Simulation summary

TaWGe2Si2 (Cm) | PET-OMAD-S (machine-learned potential) | bulk modulus B 179 GPa
PtIrNi2Si4 (Pm) | DFT (PBE) | average distance from the Ir site to its 10 nearest neighbors 2.607 angstrom
Li2SrTa2O7 (I4/mmm) | r2SCAN meta-GGA | mean atomic volume 11.8 Å^3/atom; vs measured: volume = 11.83 Å³/atom (diffraction)
Al2Cu3Rh3 (No. 166) | DFT (PBE) | mean atomic volume 13.6 Å^3/atom
ordered Ga0.5AlIn0.5O3 (No. 146) | DFT (PBEsol) | mean atomic volume 9.8 Å^3/atom
ordered Sn0.375Si0.625 (No. 160), +1.6% (0001) biaxial strain | GFN1-xTB (tight binding) | mean atomic volume 26.3 Å^3/atom
GaLi3 (No. 225), uniaxial strain ε = +0.5% along [111] | MACE-MPA-0 (machine-learned potential) | energy relative to the unstrained structure 0.072 meV per atom | applied uniaxial stress (σ > 0 for tension) 0.281 GPa
ordered W0.75Mo0.25O3 (No. 148), -1% (11-20) biaxial strain | PET-OMAD-S (machine-learned potential) | energy relative to the unstrained structure -1.547 meV per atom | avg. in-plane stress (+ = tension) -1.329 GPa
Ta2O5 (No. 65) | DFT (PBEsol) (remark: without LO-TO splitting) | highest-frequency Γ mode without LO–TO splitting 855 cm⁻¹
MgCaLi2P2O8 (No. 147) | revPBE+D3(BJ) (remark: doubtful) | directional harmonic mean hole mass ⟨1/mh*⟩⁻¹ 6.327 m₀
BiCs2SbTe4 (No. 12) | DFT (PBEsol) (remark: doubtful) | directional harmonic mean hole mass ⟨1/mh*⟩⁻¹ 0.704 m₀
AlGa2N3 (No. 156), -1% (0001) biaxial strain | DFT (PBEsol) | out-of-plane strain ε⊥ for the (0001) orientation 0.505 %
ordered Li3P0.5As0.5 (No. 187) | AM05 | mean atomic volume 15.5 Å^3/atom
RuZrSr2O6 (No. 87), -1% (001) biaxial strain | DFT-LDA | density of states within about 0.2 eV of the Fermi energy 0.313 states/eV per atom | spin polarisation of the electronic states near the Fermi level -64.78 % | largest single-site spin moment (m_max) 1.382 Bohr magnetons
ReW3S8 (No. 25), uniaxial strain ε = -2.4% along [001] | GFN1-xTB (tight binding) (remark: doubtful: it relaxed to a cell whose proportions differ from the given one's by over 8%) | calculated electronic band gap 0.00 eV
TiSiO4 (No. 216) | r2SCAN meta-GGA (remark: without LO-TO splitting) | highest-frequency Γ mode without LO–TO splitting 1098 cm⁻¹
ordered In0.5Al0.5P (No. 115) | GW (G0W0 from PBE) | calculated lowest direct bandgap 2.293 eV; vs measured: In0.5Al0.5P (alloy, F-43m): smallest direct gap = 2.69 eV (film, 5 K)
ordered In0.5Ga0.5P (No. 156) | MACE-MPA-0 (machine-learned potential) | elastic tensor component C44 28.80 GPa | ν (Hill average) 0.299 | estimated Vickers hardness (empirical correlation) 4.787 GPa | polycrystalline longitudinal sound velocity 5.072 km s⁻¹ | isotropic aggregate VS 2.718 km s⁻¹ | Debye characteristic temperature from elastic data 314.0 K
VAlSr2O6 (No. 123) | PET-OMat-S (machine-learned potential) | elastic tensor component C44 120.8 GPa | ν (Hill average) 0.234 | polycrystalline longitudinal sound velocity 7.661 km s⁻¹ | isotropic aggregate VS 4.513 km s⁻¹ | Debye characteristic temperature from elastic data 661.0 K
ordered Mg0.5Zn0.5O (No. 115), -1% (001) biaxial strain | GW (G0W0 from PBE) | calculated electronic band gap 3.86 eV; vs measured: Mg0.5Zn0.5O (alloy, P63mc): band gap = 4.5 eV (film)
TiMgO3 (No. 140), at the lattice parameters of MgHfO3 | SCAN | calculated electronic band gap 2.36 eV; vs measured: unstrained TiMgO3 (geikielite, R-3): band gap = 3.7 eV
Al3P2Sb (No. 44), at the lattice parameters of Ga3P2Sb | DFT (PBE) | bulk modulus B 69 GPa
IrPtSi (No. 216) | MACE-MPA-0 (machine-learned potential) | mean atomic volume 17.0 Å^3/atom
HfCrNO (R3m) | DFT (PBEsol) | magnetic moment 0.25 Bohr magnetons per atom
MgZn3S4 (Amm2) | PBE+D3(BJ) | mean atomic volume 20.1 Å^3/atom
Au2Zn2O5 (No. 164), at the lattice parameters of Cd2Au2O5 | PBE+D3(BJ) | density of states within about 0.2 eV of the Fermi energy 0.611 states/eV per atom
GeSb2Te4, isolated sheet, +1% in-plane biaxial strain | HSE06 hybrid DFT (remark: doubtful) | ionisation energy 4.88 eV
Mg4Zn3O7 (R-3m) | SevenNet-0 (machine-learned potential) | elastic tensor component C44 58.01 GPa | ν (Hill average) 0.302 | polycrystalline longitudinal sound velocity 7.095 km s⁻¹ | isotropic aggregate VS 3.780 km s⁻¹ | Debye characteristic temperature from elastic data 586.0 K
Si3C (No. 156), P = 3 GPa | GFN1-xTB (tight binding) | density of states within about 0.4 eV of the Fermi energy 0.126 states/eV per atom
Si2GeO6 (C222), +2.4% uniaxial strain along [100] | DFT (PBEsol) | energy relative to the unstrained structure 2.967 meV per atom | applied uniaxial stress (σ > 0 for tension) 2.884 GPa
RuTaBa2O6 (No. 123), uniaxial strain ε = -1% along [100] | r2SCAN meta-GGA | density of states within about 0.2 eV of the Fermi energy 0.200 states/eV per atom | spin polarisation of the electronic states near the Fermi level -79.35 % | largest single-site spin moment (m_max) 0.804 Bohr magnetons | energy relative to the unstrained structure 1.306 meV per atom | applied uniaxial stress (σ > 0 for tension) -2.973 GPa
ordered Ge0.25Si0.75O2 (No. 65), -3% (010) biaxial strain | PET-MAD-S 1.6 (machine-learned potential) | wavenumber of the lowest-lying optical phonon at the Brillouin zone centre (negative if imaginary) 188.8 cm⁻¹